Calculated properties

tavorite-type Fe(SO4)(OH) (C2/c) / r2SCAN+rVV10 / ΔE_f -1.49 eV per atom
SnPd₂U₂ (P4/mbm) / r2SCAN / calculated E_gap 0.00 eV; vs observed: band gap = 0 eV (a metal, no gap)
AgAuIn2Te4 (P-42m) / r2SCAN+rVV10 / ΔE_f -0.29 eV per atom
RbScSe₂O₆ (P6₃mc) / HSE06 / calculated E_gap 5.93 eV; vs observed: optical gap = 4.9 eV (298 K, UV-vis diffuse reflectance)
NaFeF6 (R-3) / r2SCAN+U / calculated density 3.05 g/cm³ / ΔE vs. competing phases -39 meV per atom
ZrHfAsTe₂ (R3m) / r2SCAN+rVV10 / magnetic moment per atom 0.00 μB per atom
TaAgBa₂O₆ (Fm3̄m) / r2SCAN / calculated density 7.70 g/cm³ / ΔE vs. competing phases 59 meV per atom / cohesive energy E_c 5.65 eV per atom
LiH4BO4 (C2) / r2SCAN+rVV10 / calculated density 1.89 g/cm³ / ΔE vs. competing phases 24 meV per atom / cohesive energy E_c 4.54 eV per atom; vs observed: LiH4BO4 (Pbca): density = 1.8 g/cm³ (298 K)
AgAsS2 (P21/c) / PBE / calculated density 4.33 g/cm³ / ΔE vs. competing phases 42 meV per atom / cohesive energy E_c 2.99 eV per atom; vs observed: AgAsS2 (smithite, C2/c): density = 4.88 g/cm³
Ni₄Hf₃Si₄ (Immm) / PBE / volume per atom 14.2 Å^3/atom
Mg₂RbCsF₆ (Fm3̄m) / r2SCAN0 / calculated smallest direct band-gap energy E_g,dir 10.44 eV / calculated density 4.56 g/cm³ / ΔE vs. competing phases 35 meV per atom
CdMgSe₂ (Pmc2₁) / r2SCANh / magnetic moment per atom 0.00 μB per atom